DFT results

| Formula | Symmetry | System | Theory | Result | experimental value |
|---|---|---|---|---|---|
| omega-phase Ti | - | +0.8% biaxial strain in the (11-20) plane | DFT-LDA | lowest ω_opt(Γ) (< 0 if imaginary) 131.4 cm^-1 | - |
| Pb | Fm-3m, cubic | - | PBEsol+SOC | density of states N(E) averaged over approximately EF ± 0.2 eV 0.515 states/eV per atom; ⟨vF⟩ 13.35 10⁵ m/s; VRH shear modulus G 11.18 GPa; Young's modulus (Voigt–Reuss–Hill average) 31.01 GPa; c11 53.06 GPa; c12 42.30 GPa | shear modulus 5.4 GPa, Young's modulus 16 GPa (fcc, 298 K), C11 49.7 GPa (fcc, 298 K), C12 40.9 GPa (fcc, single crystal, 298 K) |
| Cs3Sb | Fm-3m | at 2 GPa | GGA-PBEsol | a-axis lattice constant 8.676 Å; mass density 5.293 g/cc; average nearest-neighbor distance 3.757 Å | Cs3Sb (Fm-3m) at ambient pressure: a = 9.128 Å (powder); Cs3Sb (cubic, Fm-3m) at ambient pressure: density 4.4 g/cm³ |
| S₂Sc₂Se | I-4m2, tetragonal | at 6 GPa | DFT-LDA | a-axis lattice constant 3.664 Å; lattice constant c 15.81 Å; mass density 3.644 g/cc; average nearest-neighbor distance 2.426 Å; shortest Se nearest-neighbour distance 2.591 Å; first-shell Se bond distance (max.) 2.591 Å | - |
| Rb₂Te | P6₃/mmc, hexagonal | at 4.5 GPa | vdW-DF-cx | orientationally averaged effective hole mass (harmonic average) 0.373 m_0 | - |
| Bi₃Se₄ | R-3m, rhombohedral | +1.6% uniaxial strain along [1-100], other dimensions held | GFN1-xTB (tight binding) | elastic strain energy 0.668 meV per atom; uniaxial stress (tension positive) 0.749 GPa | - |
| F₈MnNi₃ | P2/m, monoclinic | - | HSE | theoretical electronic band gap 4.14 eV | - |
| demicheleite-(I) (BiSI) | Pnma | -3% uniaxial strain along [100] | r2SCAN+D3(BJ) | CBM effective mass 0.36 m_0 | - |
| NbS₈Ta₂V | Pmmm, orthorhombic | -1% biaxial strain in the (001) plane | RPBE | theoretical electronic band gap 0.00 eV | - |
| FeNi | Pm-3m, cubic | - | vdW-DF-cx | V/N 11.2 Å3/atom | FeNi (P4/mmm): volume 11.49 Å³/atom (diffraction) |
| YGaN2 | P3m1 | - | GGA-PBEsol | VRH shear modulus G 37.25 GPa; Young's modulus (Voigt–Reuss–Hill average) 101.9 GPa; c11 186.6 GPa; c12 90.56 GPa; c13 105.8 GPa | - |
| NbO₈V₃ | Cmmm, orthorhombic | - | r²SCAN | density of states N(E) averaged over approximately EF ± 0.4 eV 0.376 states/eV per atom; near-EF spin polarization 99.66 %; maximum local spin moment 1.394 μ_B | - |
| Nb3V2N5 | I4/mmm | -1% biaxial strain in the (001) plane | PET-OMat-S (machine-learned potential) | V/N 10.1 Å3/atom | - |
| cubic perovskite CsF₃Sn | - | - | GGA-PBE | V/N 22.2 Å3/atom | CsF3Sn (P21/c): volume 22.72 Å³/atom (296 K, diffraction) |
| CoO₃Sr | Pm-3m, cubic | on the lattice of SrSnO3 | GGA-PBE | density of states N(E) averaged over approximately EF ± 0.2 eV 0.841 states/eV per atom; near-EF spin polarization -68.53 %; maximum local spin moment 2.345 μ_B | CoO3Sr (cubic perovskite, Pm-3m): ordered moment 2.5 μB (single crystal, for Co, high-pressure synthesis) |
| Pt2Ni2SiGe3 | Pm | -1.5% biaxial strain in the (010) plane | r²SCAN | first-shell Si bond distance (max.) 2.888 Å; out-of-plane strain ε⊥ for the (010) orientation 1.821 % | - |